Computed values

In3AlSbAs3 (Cm) by HSE06 hybrid DFT → longitudinal speed of sound in a polycrystal 4.335 km/s, transverse speed of sound in a polycrystal 2.422 km/s, elastic Debye temperature 262.9 K
ZrGaTl2 (I4/mmm) by PET-OMAD-S (machine-learned potential) (remark: without LO-TO splitting) → highest zone-center phonon frequency 162 cm⁻¹
TaRu3Ga2 (P4/mmm) by PET-MAD-S 1.6 (machine-learned potential) → volume 14 Å³ per atom
V3Ge2Sn (P3m1) by optB88-vdW (remark: doubtful) → calculated band gap 0.0 eV
CaTiO3 (R-3) by HSE06 hybrid DFT → volume 12 Å³ per atom [lab value: CaTiO3 (Pnma): volume 11.18 Å³/atom (diffraction)]
Zr3C2 (C2/m), same cell size and shape as Ti3C2 by SCAN → density of states within about 0.2 eV of the Fermi level 0.402 states/eV per atom
BaVNiP2 (I-4m2), +1.6% (110) biaxial strain by r2SCAN meta-GGA → calculated band gap 0.0 eV
Pb4Cd2S3Se3 (C2/m), +1.5% uniaxial strain along [010] by GW (G0W0 from r²SCAN) → calculated smallest direct gap 1.136 eV
MgLaCu2 (Fm-3m), (111) in-plane biaxial strain of +3.6%, no out-of-plane cell relaxation by r2SCAN meta-GGA → density of states within about 0.2 eV of the Fermi level 0.735 states/eV per atom, mean Fermi velocity 4.271 10⁵ m/s, mean in-plane stress, positive in tension 3.653 GPa
Ta2O5 (Pmmn), uniaxial strain ∥ [001]: -1% by SCAN+rVV10 → calculated band gap 2.6 eV [lab value: Ta2O5 (phase not stated): band gap 4.0 eV (n-type)]
As3PSe6 (Pm), on the lattice of As3PTe6 by PET-OMat-S+D3(BJ) (machine-learned potential) → lowest optical phonon at the zone centre (negative if imaginary) -60.65 cm⁻¹
YTlGeI6 (P312) by r2SCAN meta-GGA (remark: without LO-TO splitting) → highest zone-center phonon frequency 169 cm⁻¹